[PET-OMat-S (machine-learned potential)] monoclinic Cd3HgSTe3 [#6]: volume per atom = 33.7 Å³ per atom
[BLYP] zincblende boron monophosphide [#216], uniaxial strain ε = -2% along [110]: volume per atom = 11.9 Å³ per atom [measured: unstrained BP (F-43m): volume 11.68 Å³/atom (diffraction)]
[r²SCAN+SOC] PbFI [P4/nmm]: volume per atom = 27.7 Å³ per atom [measured: volume 26.33 Å³/atom (293 K, diffraction)]
[r²SCAN] trigonal Cs3BrI2 [#164]: volume per atom = 55.5 Å³ per atom
[GGA-PBEsol] tetragonal CaNb2Pt2 [#139]: volume per atom = 20.2 Å³ per atom
[Stillinger-Weber (force field)] monoclinic HgZn4SeTe4 [#8]: volume per atom = 28.1 Å³ per atom
[HSE06+D3(BJ)] monoclinic Br2ICl [#12] (remark: doubtful: it relaxed to a cell whose proportions differ from the given one's by over 8%): volume per atom = 32.1 Å³ per atom
[TM] Mo3TiC2Sn2 [P3m1]: volume per atom = 14.6 Å³ per atom
[rVV10] trigonal In2GaTeSe2 [#156]: volume per atom = 31.0 Å³ per atom
[PET-MAD-S 1.6 (machine-learned potential)] orthorhombic Hf3ZrCN3 [#71]: volume per atom = 12.0 Å³ per atom
[BEEF-vdW] orthorhombic NbPt2 [#71]: volume per atom = 16.3 Å³ per atom [measured: volume 15.60 Å³/atom (diffraction)]
[r²SCAN] monoclinic HfSiGe2O8 [#10]: volume per atom = 9.7 Å³ per atom
[r²SCAN] rhombohedral elemental bismuth [#166]: volume per atom = 36.7 Å³ per atom [measured: volume 35.39 Å³/atom (diffraction)]
[N12] tetragonal MoSi [#129]: volume per atom = 13.9 Å³ per atom
[HSE] monoclinic InB4N3P2 [#8]: volume per atom = 9.8 Å³ per atom
[LDA] B2 AlIr [#221]: volume per atom = 13.1 Å³ per atom
[HSE] monoclinic Y2La2ON3 [#6]: volume per atom = 16.0 Å³ per atom
[OFR2] Sc5In3N8 [Pmmm]: volume per atom = 11.8 Å³ per atom
[PET-MAD-S 1.6 (machine-learned potential)] In3GaP2Sb2 [Pmm2]: volume per atom = 28.6 Å³ per atom
[r²SCAN] half-Heusler LuNiSb [F-43m], at 12 GPa: volume per atom = 18.3 Å³ per atom [measured: LuNiSb (F-43m) at ambient pressure: volume 20.04 Å³/atom (diffraction)]
[MACE-MPA-0 (machine-learned potential)] Ba3La4O9 [R3]: volume per atom = 20.1 Å³ per atom
[N12] tetragonal HgZnTe2 [#122], under 3 GPa: volume per atom = 29.7 Å³ per atom
[revTPSS] tetragonal LiNaAlGaS4 [#82]: volume per atom = 21.7 Å³ per atom
[vdW-DF3-opt2] Nb2W5 [R-3m], +0.5% biaxial strain in the (0001) plane: volume per atom = 16.4 Å³ per atom